Computed values

antifluorite Li2Te in Fm-3m, -1.2% uniaxial strain along [111] | DFT-PBEsol | theoretical smallest direct gap: 3.105 eV
L12 MgAg3 in Pm-3m, -0.8% biaxial strain in the (001) plane | DFT (r2SCAN) | mean density of states in a window of roughly ±0.2 eV centred on EF: 0.266 states/eV per atom | Fermi velocity averaged over the Fermi surface: 13.26 10⁵ m/s | directionally averaged bare plasma frequency: 8.932 eV | ab-plane unscreened plasma frequency: 8.883 eV | free-carrier plasma energy in the c direction: 9.029 eV | bulk resistivity × MFP, directional mean: 8.655 10⁻¹⁶ Ω m²
scheelite-type PbMoO₄ | DFT-PBEsol | Voigt–Reuss–Hill shear modulus: 26.51 GPa | Young's modulus (Voigt–Reuss–Hill average): 71.12 GPa | second-order elastic constant C11: 114.0 GPa | second-order elastic constant C12: 70.05 GPa | second-order elastic constant C13: 53.93 GPa | second-order elastic constant C33: 95.76 GPa [experiment: shear modulus = 24.5 GPa (wulfenite, single crystal, 298 K, isotropic average), Young's modulus = 66 GPa, C11 = 108 GPa (experiment of Gabrielyan 1975), C12 = 68 GPa (wulfenite, 298 K), C13 = 53 GPa (wulfenite, 298 K), C33 = 92 GPa (ultrasound velocities)]
B₂NAs in P4̄m2, #115, under 6 GPa pressure | DFT (r2SCAN) | volumetric change: -2.716 %
ZnTe in F4̄3m, #216 | DFT (LDA) | ΔE relative to the WZ phase: -5.84 meV per atom
Ca₂MgC₃N₆ in C2/m, #12 | DFT-PBEsol | electron effective mass: 0.62 m_e
NaMgAs in P4/nmm, #129, ε_biax = +1% in the (001) plane | GW (G₀W₀@PBE) | theoretical energy band gap: 1.84 eV
TiVSiGe in Cmm2, #35 | PET-OMAD-S (machine-learned potential) (remark: without LO-TO splitting) | maximum zone-center phonon frequency (no LO-TO splitting): 394 cm^-1
rock-salt TiC in Fm-3m | DFT-PBE | mean density of states in a window of roughly ±0.4 eV centred on EF: 0.157 states/eV per atom
K₄ZnAs₂ in R3̄m, #166 | DFT (LDA) | electron effective mass: 0.23 m_e
B₂NP in Amm2, #38 | PBE+D3 | frequency of the lowest Γ-point optical mode (negative values denote imaginary frequencies): 371.1 cm^-1
KO in P6₃/mmc, #194 | DFT-PBE | mean atomic volume: 19.0 Å³/atom [experiment: KO (Cmce): volume = 19.10 Å³/atom (diffraction)]
Mg3BiAs in C2/m | DFT-PBEsol (remark: doubtful: the cell and its end members may not have kept one structure) | alloy formation enthalpy from the P3̄m1 parent compounds Mg₃Bi₂ and Mg₃As₂: 35.89 meV per atom
HfTiN2 in R3m | DFT-PBEsol | theoretical energy band gap: 0.00 eV
SrMgO₂ in P4/mmm, #123 | DFT (r2SCAN) | mean atomic volume: 14.0 Å³/atom
rock salt ZrN in Fm3̄m, #225, under 2.5 GPa pressure | DFT-PBEsol | mean atomic volume: 11.7 Å³/atom [experiment: ZrN (Fm-3m) at ambient pressure: volume = 11.99 Å³/atom (diffraction)]
La₆AlInN₂ in Fm3̄m, #225 | DFT-PBEsol | mean atomic volume: 25.7 Å³/atom
Li₂CN₂ in I4/mmm, #139, under 9 GPa pressure | rSCAN | mean atomic volume: 10.2 Å³/atom [experiment: Li2CN2 (I4/mmm) at ambient pressure: volume = 11.78 Å³/atom (diffraction)]
K₃NaH₄ in Pm3̄m, #221 | DFT (r2SCAN) | mean atomic volume: 20.4 Å³/atom
AlBPSb in P3m1, #156 | PBEsol+D3(BJ) | reciprocal of the direction-averaged inverse hole effective mass: 0.274 m_e
rock-salt NbC in Fm-3m | DFT-PBEsol | electrical resistivity at 300 K: 18.0 μΩ·cm [experiment: resistivity = 51.02 μΩ cm (298 K)]
AlB2-type ZrB₂, under 2.5 GPa pressure | DFT-PBEsol | bulk elastic modulus: 260 GPa [experiment: ZrB2 (AlB2 type, P6/mmm) at ambient pressure: bulk modulus = 215 GPa]
zinc-blende CdTe in F-43m, +3.6% biaxial strain in the (001) plane, other dimensions held | PW91 | reciprocal of the direction-averaged inverse hole effective mass: 0.111 m_e [experiment: unstrained CdTe (F-43m): hole mass = 0.72 m_e]
wurtzite BP in P63mc | DFT-PBEsol | mean atomic volume: 11.5 Å³/atom [experiment: BP (F-43m): volume = 11.77 Å³/atom (diffraction)]